DFT results

## orthorhombic AlNaS2 (#33)
r2SCAN+rVV10 results
volume per atom: 22.2 Å^3/atom

## monoclinic PtMn2O6 (#12)
r2SCAN meta-GGA results
volume per atom: 9.7 Å^3/atom

## orthorhombic BeCsF3 (#40)
r2SCAN0 results
volume per atom: 18.9 Å^3/atom
experiment: BeCsF3 (Pnma): volume = 18.54 Å³/atom (diffraction)

## triclinic HfBaSiO5 (#2)
r2SCAN meta-GGA results
volume per atom: 13.6 Å^3/atom

## sulvanite copper niobium selenide
r2SCAN+rVV10 results
volume per atom: 22.1 Å^3/atom

## orthorhombic Nb2Tl5S4Br9 (#71)
r2SCAN meta-GGA results
volume per atom: 29.9 Å^3/atom

## monoclinic CN2S2Cl2 (#11)
r2SCAN+D4 results
volume per atom: 19.6 Å^3/atom

## VCoB2 (Amm2), no spin
r2SCAN meta-GGA results
volume per atom: 8.4 Å^3/atom

## orthorhombic InRbH2 (#63)
HSE06 hybrid DFT results
volume per atom: 24.2 Å^3/atom

## monoclinic Li5SeS2 (#12)
r2SCAN meta-GGA results
volume per atom: 16.9 Å^3/atom

## FeScF6 (R-3)
r2SCAN+U results
volume per atom: 14.0 Å^3/atom

## rhombohedral Pt3SrBaLi (#160)
r2SCAN+rVV10 results
volume per atom: 20.3 Å^3/atom

## monoclinic Mo4RbO12 (#12)
r2SCAN+rVV10 results
volume per atom: 15.4 Å^3/atom

## GdBiF6 (P21/m)
r2SCAN meta-GGA results
volume per atom: 13.0 Å^3/atom

## orthorhombic PtMnO4 (#65)
r2SCAN meta-GGA results
volume per atom: 10.0 Å^3/atom

## monoclinic Nb2KO5 (#11)
r2SCAN meta-GGA results
volume per atom: 15.7 Å^3/atom

## cubic arsenic (#220)
DFT (PBE) results
volume per atom: 19.6 Å^3/atom
experiment: As (R-3m): volume = 21.52 Å³/atom (299 K, diffraction)

## rhombohedral Hf4BeN5 (#160)
r2SCAN meta-GGA results
volume per atom: 11.1 Å^3/atom

## cubic HfZnF6 (#225)
r2SCAN meta-GGA results
volume per atom: 16.2 Å^3/atom

## monoclinic Ti7Ga2O6 (#12)
r2SCAN+rVV10 results
volume per atom: 11.7 Å^3/atom

## trigonal Be2SrSb2 (#164)
r2SCAN meta-GGA results
volume per atom: 23.8 Å^3/atom

## cubic iron ditelluride (#205)
r2SCAN meta-GGA results
volume per atom: 24.7 Å^3/atom
experiment: FeTe2 (Pnnm): volume = 21.44 Å³/atom (diffraction)

## orthorhombic Mn2LaSiC (#63)
r2SCAN meta-GGA results
volume per atom: 16.0 Å^3/atom

## KNaCaSn (P4/nmm)
r2SCAN meta-GGA results
volume per atom: 31.3 Å^3/atom

## cubic WCuSrKO6 (#216)
r2SCAN meta-GGA results
volume per atom: 11.9 Å^3/atom

## Ti10Al9 (I4/mmm)
r2SCAN meta-GGA results
volume per atom: 16.2 Å^3/atom

## cubic PdNb6Sb (#200)
r2SCAN meta-GGA results
volume per atom: 17.9 Å^3/atom

## rhombohedral barium hexafluoroplumbate(IV) (#166)
DFT (PBE) results
volume per atom: 16.7 Å^3/atom
experiment: volume = 15.08 Å³/atom (diffraction)

## orthorhombic Cu4KS4 (#65)
r2SCAN+rVV10 results
volume per atom: 20.3 Å^3/atom

## orthorhombic WYC2 (#62)
DFT (PBE) results
volume per atom: 13.1 Å^3/atom

## tetragonal CdCuCsTe2 (#119)
r2SCAN meta-GGA results
volume per atom: 32.5 Å^3/atom

## KCu5S3 (P2/m)
r2SCAN+rVV10 results
volume per atom: 17.1 Å^3/atom